According to r2SCAN meta-GGA, Li2B2S7 (C2/c) has a volume of 19 Å³/atom.

At the r2SCAN meta-GGA level, BaCa2Au9 (R-3m) shows a volume of 22 Å³/atom.

According to r2SCAN+U+rVV10, MgMnCl6 (C2) has a volume of 23 Å³/atom.

At the r2SCAN meta-GGA level, delafossite AgRhO2 shows a volume of 13 Å³/atom.

According to r2SCAN meta-GGA, AgCuOS (P21/m) has a volume of 15 Å³/atom.

According to r2SCAN meta-GGA, MgPdGa2 (Cmcm) has a volume of 17 Å³/atom.

According to r2SCAN meta-GGA, NaLi5Br6 (C2/m) has a volume of 22 Å³/atom.

According to r2SCAN meta-GGA, Ti3FeRu4 (P4/mmm) has a volume of 14 Å³/atom.

According to r2SCAN+rVV10, cesium tetrabromogallate (Pnma) has a volume of 37 Å³/atom.

At the r2SCAN meta-GGA level, HfRh2Zn (Fm-3m) shows a volume of 15 Å³/atom.

In the lab, C6H11Cl3O2 (P21) shows a volume of 10.74 Å³/atom (293 K, diffraction). According to r2SCAN+rVV10, C6H11Cl3O2 (P21) has a volume of 10 Å³/atom.

According to r2SCAN+rVV10, Na2Pb3NpS6 (C2/m) has a volume of 24 Å³/atom.